Q: What does r2SCAN+rVV10 give for Co1 Cu2 Ni3 (11-20) (P3m1) (t_film = 4.9 Å)?
A: The net moment is 0.70 μB per atom.

Task: estimate the DFT (PBEsol) result for Al4 Pd3 Sr2 Zn1 (P-4m2).
Answer: volume 19.8 Å³ per atom

Q: What does DFT (PBEsol) give for Ga1 La4 Zn3 (R-3m)?
A: The volume is 25.2 Å³ per atom.

Q: What does SevenNet-l3i5 (machine-learned potential) give for Sc2 Zn1 Zr1 (P4/mmm)?
A: The bulk modulus is 63 GPa.

Q: What does DFT (PBEsol) give for the (100) surface of Fe4Co4Ni5 (I4/m) (8.9 Å film)?
A: The density of states within about 0.2 eV of the Fermi level is 1.059 states/eV per atom, the spin polarisation near the Fermi level is -65.38 % and the largest spin moment on one atom is 3.083 μB.

Task: estimate the DFT (PBEsol) result for the (100) surface of TlFeS2 (C2/m) (5.0 Å film) (remark: doubtful).
Answer: surface energy 0.23 J/m²

Task: estimate the HSE06+D3 result for a neutral O vacancy in LiOH (P4/nmm) (24-atom cell).
Answer: mean outward shift of the defect site's first shell of neighbours -1.026 Å and largest shift of a host atom 1.026 Å

Q: What does DFT (PBEsol) give for neutral antisite Ge on the C sublattice (site 2 of 2) in C3 Ge3 Si2 (Fmm2) (40-atom cell, chemical potentials of the pure elements)?
A: The defect formation energy is 0.21 eV.

Q: What does DFT (r2SCAN) give for As2 Ga4 N1 Sb1 (I-42m)?
A: The lattice constant a is 5.519 Å, the lattice constant c is 10.72 Å, the density is 5.740 g/cm³, the mean distance to the nearest neighbour is 2.195 Å and the shortest distance between two atoms is 2.002 Å.

Task: estimate the DSH result for a neutral Bi vacancy in Bi1 Cr1 F6 (R-3) (calculated in a cell of 32 atoms) (remark: doubtful).
Answer: calculated widest gap near the Fermi level 5.492 eV

Task: estimate the DFT (PBEsol) result for In on the Ir site in Ca4 Ir1 O6 (R-3c) (site fraction 1/4).
Answer: substitution energy -1.02 eV

Task: estimate the MS-PBEl result for ordered LaIn0.5Ga0.5 (110) (P4/mmm) (t_film = 5.4 Å) (remark: doubtful).
Answer: density of states within about 0.2 eV of the Fermi level 0.758 states/eV per atom

Q: What does evGW@r2SCAN give for Ag2HgGeS4 (I-4)?
A: The calculated band gap is 1.43 eV.

Q: What does DFT (r2SCAN) give for Hg2 S3 Te1 Zn2 (11-20) (P3m1) (t_film = 6.1 Å)?
A: The surface energy is 0.18 J/m².

Task: estimate the optB88-vdW result for a neutral O interstitial defect in Ta2 V1 W3 (P4/mmm) (calculated in a cell of 24 atoms).
Answer: density of states within about 0.4 eV of the Fermi level 0.604 states/eV per atom

Q: What does DFT (r2SCAN) give for a neutral Rh vacancy in RhAuCuZn (F-43m) (32-atom cell)?
A: The mean outward shift of the defect site's first shell of neighbours is -0.056 Å and the largest shift of a host atom is 0.062 Å.

Q: What does MEAM (force field) give for Cu3 Pd1 (I4/mmm)?
A: The volume is 12.0 Å³ per atom.
In experiments on Cu3 Pd1 (P4/mmm), the volume is 12.50 Å³/atom (diffraction).

Q: What does DFT (r2SCAN) give for Ta on the Nb site (site 1 of 3) in C1 N4 Nb3 V2 (P3m1) (site fraction 1/12)?
A: The lattice constant a is 2.897 Å, the lattice constant c is 13.89 Å, the mean distance from the doped site to its 6 nearest neighbours is 2.196 Å and the change in volume per atom is -0.016 %.

Q: What does DFT (r2SCAN) give for Ru3RhAl4 (I4/mmm)?
A: The density of states within about 0.4 eV of the Fermi level is 0.575 states/eV per atom.

Q: What does DFT (r2SCAN) give for P on the S site in tolovkite (IrSbS) (P213) (site fraction 1/8)?
A: The lattice constant a is 6.070 Å, the mean distance from the doped site to its 4 nearest neighbours is 2.444 Å and the change in volume per atom is -0.157 %.

Q: What does DFT (PBEsol) give for Tl2AlGaSe4 (I-42m) (remark: doubtful: the gap is so narrow that the bands may be inverted)?
A: The hole mass (harmonic mean over directions) is 0.474 m_e.

Q: What does DFT (PBEsol) give for Fe1 La1 Si2 (001) (Cmcm) (t_film = 4.0 Å)?
A: The density of states within about 0.2 eV of the Fermi level is 0.799 states/eV per atom, the spin polarisation near the Fermi level is -7.28 % and the largest spin moment on one atom is 1.612 μB.

Q: What does DFT (PBEsol) give for a neutral Ni vacancy (site 3 of 3) in Al6 Ni5 Pt1 (Cmmm) (calculated in a cell of 36 atoms)?
A: The density of states within about 0.4 eV of the Fermi level is 0.415 states/eV per atom.

Q: What does TM give for As1 S4 Se1 Zr4 (Cm) (remark: doubtful: it includes the strain energy of another functional's geometry)?
A: The energy of mixing from Zr4AsSe5 and Zr4AsS5 in the C2/m structure is -5.781 meV/atom.